Computed values

Within PBEsol, ordered Ge0.5Si0.5O2 in Cmmm, no. 65 is found to have an a-axis length of 6.064 Å, a lattice constant b of 6.130 Å, a lattice parameter c of 2.782 Å, a crystal density of 5.290 g cm⁻³ and an average distance from each atom to its closest neighbor of 1.808 Å.

Within r2SCAN+rVV10, HfMn in P-6m2, no. 187 is found to have a magnetic moment per atom of 0.00 μB/atom.

Within PBEsol, Sr2Pt5Mg5 in Amm2, no. 38 is found to have an average volume per atom of 19.9 Å^3/atom.

A sheet of Al3TeSeS was studied in MACE-MPA-0 (machine-learned potential), where its formation enthalpy equals -0.65 eV/atom.

α-PbO2-type SnO2 was studied in PBEsol, where its average volume per atom equals 12.0 Å^3/atom. When SnO2 (P42/mnm) is measured, the volume is 11.91 Å³/atom (diffraction).

Within AM05, Al3PSb2 in P3m1, no. 156 (keeping the Ga3PSb2 lattice) is found to have a calculated minimum direct band gap of 0.413 eV.

Within PBEsol, InGa5N6 in P31m, no. 157 ((10-10) in-plane biaxial strain of -2%) is found to have an average volume per atom of 11.7 Å^3/atom.

Within PBE, ScTaO4 in P21/c, no. 14 is found to have an a-axis length of 7.451 Å, a lattice constant b of 5.194 Å, a lattice parameter c of 7.570 Å, a crystal density of 6.682 g cm⁻³, an average distance from each atom to its closest neighbor of 1.968 Å and an angle between the a and c axes of the conventional cell of 100.4 deg.